{"formula": "orthorhombic GeS", "sg": "Pnma", "case": "sheet, 1 layer", "xc": "HSE06@PBE", "calculated smallest valence-to-conduction band gap at the same k-point [eV]": 2.463, "experiment": "bulk GeS (Pnma): smallest direct gap 1.6 eV (single crystal, room-temperature absorption)"}
{"formula": "Ge", "xc": "rSCAN", "calculated electronic band gap [eV]": 0.4}